PBEsol run on Zr2AuAg in I4/mmm finished: electrical resistivity at 300 K = 21 μΩ cm
HSE12 run on AlOsMn in P4/nmm finished: average volume per atom = 12 Å³/atom
PBEsol run on Sc2O in P63mc finished: average volume per atom = 15 Å³/atom
r2SCAN run on GaHg2NaS4 in I-42m finished: electron effective mass m* = 0.15 m0
r2SCAN run on Al8CuRhW2 in P312 finished: DOS within ~0.4 eV of EF = 0.476 states/eV per atom
rev-vdW-DF2 run on 3R-tungsten disulfide in R3m, +2.4% uniaxial strain along [11-20] finished: average Poisson strain = -0.552 %
PET-OMAD-S (machine-learned potential) run on ordered In0.5Al0.5Zn in P4/mmm finished: formation energy per atom = 0.1 eV per atom
HSE06 run on Al3NiRhIrZr3 in P-6 finished: theoretical band-gap energy = 0.0 eV
LAK run on nickel germanide in P4/nmm finished: average volume per atom = 13 Å³/atom [experimental value: NiGe (Pnma): volume = 13.40 Å³/atom (diffraction)]
LDA run on Si2N2O in Cmc21 finished: average volume per atom = 12 Å³/atom [experimental value: volume = 11.70 Å³/atom (diffraction)]
optPBE-vdW run on Sn8PdCu in C222 finished: average volume per atom = 25 Å³/atom
rev-vdW-DF2 run on Cu3Ir2Pt in P-6m2, +0.75% biaxial strain in the (0001) plane finished: DOS within ~0.2 eV of EF = 1.144 states/eV per atom, energy relative to the unstrained structure = 2.258 meV/atom, half-trace of the in-plane stress tensor (compression negative) = 3.392 GPa
MACE-MPA-0 (machine-learned potential) run on Zr2MoAu in Fm-3m, on the lattice of Ti2MoAu finished: lowest zone-center optical phonon frequency (negative if imaginary) = 190.3 cm⁻¹
PBEsol run on MoTiC in Pmn21 finished: formation energy per atom = -0.6 eV per atom
revM06 run on ZnGeS2 in P3m1 finished: theoretical band-gap energy = 3.4 eV
vdW-DF-C09 run on GaIn2P2As in P3m1 finished: theoretical band-gap energy = 0.0 eV
r2SCAN run on SnAuAgO2 in C2/c finished: D_calc = 8.945 g/cc, average nearest-neighbor distance ⟨dNN⟩ = 2.095 Å, unit-cell parameter a = 8.248 Å, lattice parameter b = 9.143 Å, cell parameter along the c axis = 5.868 Å, interaxial angle β in the conventional cell = 130.1 degrees
MS0 run on AlNaCs2Br6 in Fm-3m finished: electron effective mass m* = 0.38 m0
PBEsol run on SrHg2Si2 in I4/mmm finished: DOS within ~0.2 eV of EF = 0.344 states/eV per atom
PET-OMat-S (machine-learned potential) run on LaLuZrGa2 in I-4m2, at 4 GPa finished: average volume per atom = 24 Å³/atom
HSE06 run on ordered MoSe1.25Te0.75 in P3m1 finished: theoretical band-gap energy = 0.7 eV
r2SCAN+rVV10 run on La2CaTe3 in P-3m1 finished: formation energy per atom = -1.9 eV per atom
PBEsol run on yttrium fluorosulfide in Pnma, -2% biaxial strain in the (001) plane (remark: without LO-TO splitting) finished: highest phonon wavenumber at q = 0 (without LO–TO splitting) = 453 cm⁻¹
r2SCAN run on Ag2Pt3 in P-3m1 finished: average volume per atom = 16 Å³/atom